Calculated properties

- Fe₂Co₃Au₃ [Pmmm, No. 47], external pressure of 16 GPa: PW91 electronic density of states near the Fermi level (within about 0.2 eV) 0.760 states/eV per atom, DOS spin polarization near E_F -62.55 %, largest atomic spin magnetic moment 2.912 μ_B
- HfZrTiN3 [Imm2], +1.6% uniaxial strain along [100], other dimensions held: PBEsol electronic density of states near the Fermi level (within about 0.2 eV) 0.388 states/eV per atom, E(ε) − E(0) 4.148 meV/atom, uniaxial stress (+ tensile, − compressive) 7.480 GPa
- InAlAsSb [P3m1], -2% uniaxial strain along [11-20]: LDA electronic density of states near the Fermi level (within about 0.2 eV) 0.051 states/eV per atom, E(ε) − E(0) 2.444 meV/atom, uniaxial stress (+ tensile, − compressive) -1.442 GPa
- Cu₆SnSb [Pmm2, No. 25], +3% uniaxial deformation along [001]: PBE+D3 electronic density of states near the Fermi level (within about 0.2 eV) 0.216 states/eV per atom, uniaxial stress (+ tensile, − compressive) 2.510 GPa
- MnFeCo [I4mm, No. 107]: r2SCAN electronic density of states near the Fermi level (within about 0.2 eV) 0.737 states/eV per atom, mean Fermi speed 3.619 10⁵ m/s, DOS spin polarization near E_F -40.79 %, largest atomic spin magnetic moment 3.072 μ_B
- PtWSe4 [P2/m]: PBEsol electronic density of states near the Fermi level (within about 0.2 eV) 0.528 states/eV per atom
- ordered Hf₀.₈Zr₀.₂N [I4/m, No. 87], ε_biax = -0.8% in the (001) plane: r2SCAN electronic density of states near the Fermi level (within about 0.2 eV) 0.291 states/eV per atom, E(ε) − E(0) 3.377 meV/atom, average in-plane stress (σ_xx + σ_yy)/2 (tensile > 0) -5.772 GPa
- B20 MnSi: r2SCAN electronic density of states near the Fermi level (within about 0.2 eV) 0.394 states/eV per atom, DOS spin polarization near E_F -6.13 %, largest atomic spin magnetic moment 2.157 μ_B [experimental value: ordered moment = 0.4 μB (cubic B20, for Mn, 0 K)]
- Nb [Im-3m], at 8 GPa: PBEsol electronic density of states near the Fermi level (within about 0.2 eV) 1.412 states/eV per atom, mean Fermi speed 5.966 10⁵ m/s, melting temperature 2946 K [experimental value: Nb (Im-3m) at ambient pressure: melting point = 2760 K]
- Li₂Ag₄O₃ [P3̄m1, No. 164], external pressure of 8 GPa: PBE electronic density of states near the Fermi level (within about 0.2 eV) 0.448 states/eV per atom
- Hf₄C₃N [R3̄m, No. 166], ε_biax = -2.4% in the (112̄0) plane: PBEsol electronic density of states near the Fermi level (within about 0.2 eV) 0.145 states/eV per atom, average in-plane stress (σ_xx + σ_yy)/2 (tensile > 0) -15.47 GPa
- NbPtS2Se2 [P2/m]: LDA electronic density of states near the Fermi level (within about 0.2 eV) 0.647 states/eV per atom
- ordered ZrTa₀.₅Nb₀.₅N₂ [P6̄m2, No. 187], ε_biax = +0.75% in the (112̄0) plane: PBEsol electronic density of states near the Fermi level (within about 0.2 eV) 0.363 states/eV per atom, E(ε) − E(0) 2.329 meV/atom, average in-plane stress (σ_xx + σ_yy)/2 (tensile > 0) 4.538 GPa
- TaZrCN [P4/mmm, No. 123]: PBEsol electronic density of states near the Fermi level (within about 0.2 eV) 0.319 states/eV per atom, mean Fermi speed 8.918 10⁵ m/s
- VAuZn2 [P4/mmm]: PBEsol electronic density of states near the Fermi level (within about 0.2 eV) 0.602 states/eV per atom, mean Fermi speed 3.925 10⁵ m/s
- ordered In₀.₅Al₀.₅Sb [Amm2, No. 38]: r2SCAN electronic density of states near the Fermi level (within about 0.2 eV) 0.419 states/eV per atom